Crystal & Symmetry & System & Theory & Result & observed \\
\hline
Co$_{2}$PtPd & P4/mmm & - & DFT-LDA & c$_{13}$ 191.0 GPa; c$_{33}$ 345.8 GPa; c$_{44}$ 153.8 GPa; maximum spin magnetic moment on a single atom 1.847 μB; magnetocrystalline anisotropy per atom (positive favours an easy axis over an easy plane) 0.462 meV per atom; MAE density (easy axis if positive) 5.928 MJ/m³ & - \\
Rb$_{2}$K$_{2}$CdBi$_{2}$ & R$\bar{3}$m & biaxially strained by +2% in the (10$\bar{1}$0) plane, cell otherwise fixed & GGA-PBEsol & strain energy E$_{s}$ 2.857 meV per atom; average in-plane stress (tensile positive) 0.517 GPa & - \\
BaMg$_{2}$P$_{2}$O$_{8}$ & P$\bar{3}$ & biaxially strained by -3% in the (0001) plane, cell otherwise fixed & HSE & theoretical energy gap 6.92 eV & - \\
beta-Ga2Se3 & Cc & -0.5% uniaxial strain along [010] & SevenNet-0 (machine-learned potential) & volume 25.9 Å^3/atom & unstrained Ga2Se3 (Cc): volume 24.56 Å³/atom (diffraction) \\
W$_{2}$Ag & Fmmm & - & GGA-PBEsol & DOS within ~0.2 eV of E$_{F}$ 0.695 states/eV per atom; avg. Fermi velocity v$_{F}$ 5.171 10⁵ m/s & - \\
BaPtP$_{6}$ & C2/m & - & PET-OMat-S (machine-learned potential) & volume 23.5 Å^3/atom & - \\
LaMn$_{2}$Si$_{2}$N & Cmmm & +1% [100] uniaxial strain & r²SCAN & magnetization M 0.00 μB per atom & - \\
Cs$_{4}$Ag$_{2}$PAs & Amm2 & (100) in-plane biaxial strain of +1.6% & MS2 & theoretical energy gap 1.23 eV & - \\